Simulation summary

| crystal | symmetry | case | method | remark | result | lab value |
|---|---|---|---|---|---|---|
| BeCdO2 | I-42d | at 6 GPa | PBEsol+D3(BJ)-ATM | without LO-TO splitting | highest Γ-point phonon frequency 768 cm-1 | - |
| Cs2NaInH6 | Fm-3m | under 3 GPa | r2SCAN | - | V/N 16 Å³/atom | - |
| ZnAlBO4 | I-4 | under biaxial strain of +1.6% in the (001) plane, other dimensions fixed | PBEsol | - | energy relative to the unstrained structure 5.525 meV atom⁻¹; average in-plane stress (σxx + σyy)/2 (tensile > 0) 5.314 GPa | - |
| ordered Cs0.5Li0.5I | P4/nmm | - | r2SCAN | - | wavenumber of the lowest-lying optical phonon at the Brillouin zone centre (negative if imaginary) 21.98 cm-1; average ε∞ 3.029; polarization-averaged long-wavelength refractive index 1.740; ne − no -0.035 | - |
| ordered Al0.5In0.5Pt | Pmm2 | - | BLYP | - | V/N 20 Å³/atom | - |
| Mg2Pd2Al | Immm | - | WC | doubtful: it includes the strain energy of another functional's geometry | heat of formation -0.7 eV per atom | - |
| LaAl2Si2 | P-3m1 | (0001) in-plane biaxial strain of +3% | r2SCAN+rVV10 | - | V/N 22 Å³/atom | - |
| LuRuIn5 | P4/mmm | - | HSE06 | - | heat of formation -0.3 eV per atom | - |
| BAl3P3As | P3m1 | - | HSE06 | - | theoretical direct gap Eg,dir 1.292 eV | - |
| Rb2NaHgF6 | Fm-3m | fixed Rb2NaZnF6 cell | r2SCAN | without LO-TO splitting | highest Γ-point phonon frequency 541 cm-1 | - |
| ScCuGa2 | R-3m | - | r2SCAN | - | heat of formation -0.4 eV per atom | - |
| Ta3Pd2 | I4/mmm | - | HSE06 | - | V/N 17 Å³/atom | - |
| Sn2ZrF8 | C2/m | (001) in-plane biaxial strain of +2.4% | optB88-vdW | - | theoretical electronic band gap 4.1 eV | - |
| LiZnAsO4 | I-4 | - | RPA@r2SCAN | - | heat of formation -1.8 eV per atom | - |
| TiTaSi3C5 | P3m1 | - | PBEsol | - | wavenumber of the lowest-lying optical phonon at the Brillouin zone centre (negative if imaginary) 53.22 cm-1 | - |
| CaSiF6 | Fm-3m | fixed CaTiF6 cell | HSE06 | - | theoretical direct gap Eg,dir 8.967 eV | - |
| In2Te | C2/m | - | PBEsol | - | V/N 29 Å³/atom | - |
| Ag2HgGeS2Te2 | C2 | - | PBEsol | without LO-TO splitting | highest Γ-point phonon frequency 346 cm-1 | - |
| zinc blende CdSe | F-43m | (110) in-plane biaxial strain of -1.2% | r2SCAN | - | V/N 29 Å³/atom | unstrained CdSe (P63mc): volume = 28.05 Å³/atom (diffraction) |
| Mg2PbSiP4 | I-4 | - | PBEsol | without LO-TO splitting | highest Γ-point phonon frequency 459 cm-1 | - |
| ordered Ga0.4Al0.6N | R3m | under 4 GPa | PBEsol | - | wavenumber of the lowest-lying optical phonon at the Brillouin zone centre (negative if imaginary) 93.48 cm-1; lattice thermal conductivity at 300 K, averaged over x, y and z 134.2 W m⁻¹ K⁻¹; κph(300 K) perpendicular to the c axis 162.8 W m⁻¹ K⁻¹; mean κ_lat of the monoisotopic crystal at T = 300 K 143.8 W m⁻¹ K⁻¹ | - |
| Mg8In | I4/mmm | - | WC | - | theoretical electronic band gap 0.0 eV | - |
| MgSe | R3m | - | r2SCAN | - | bulk modulus B0 50 GPa | MgSe (Fm-3m): bulk modulus = 62.8 GPa (powder, energy-dispersive X-ray diffraction under pressure) |
| RuAl2 | I4/mmm | [110] axis strained uniaxially by -2.25% | PBEsol | - | V/N 14 Å³/atom | - |
| NaMg2AlS4 | I-42m | - | PET-MAD-S 1.6 (machine-learned potential) | - | stiffness matrix element C44 30.25 GPa; Poisson's ratio (Voigt–Reuss–Hill average) 0.340; longitudinal wave velocity of the polycrystalline aggregate 6.068 km/s; polycrystalline transverse sound velocity 2.986 km/s; θD from the mean sound velocity 352.1 K | - |
| Mg6S5Te | Cm | - | vdW-DF2 | - | hole effective mass (harmonic mean over directions) 0.554 mₑ | - |
| Ca2Al2Se5 | Ima2 | - | PBEsol | - | heat of formation -1.3 eV per atom | - |
| KAgSnF6 | P312 | - | LDA | doubtful: it includes the strain energy of another functional's geometry | heat of formation -2.4 eV per atom | - |
| Pd4NiAu | P4/mmm | - | MACE-MPA-0 (machine-learned potential) | - | bulk modulus B0 151 GPa | - |
| Ga2O3 | Ia-3 | - | r2SCAN | without LO-TO splitting | highest Γ-point phonon frequency 724 cm-1 | Ga2O3 (beta (monoclinic), C2/m): highest zone-centre phonon = 766.2 cm⁻¹ (single crystal, Raman spectroscopy) |
| Mg2ZnO3 | P4/nmm | -1.5% uniaxial strain along [100] | r2SCAN | - | lattice parameter c 12.75 Å; crystal density 4.794 g/cm³; mean distance to the closest neighbouring atom 2.096 Å; distance from magnesium to the closest atom in its first coordination shell 2.093 Å; maximum first-shell bond length around magnesium 2.118 Å; mean lateral strain ε_lat 0.339 % | - |
| Sc6SnSi2Te3 | C2/m | - | r2SCAN | - | heat of formation -1.1 eV per atom | - |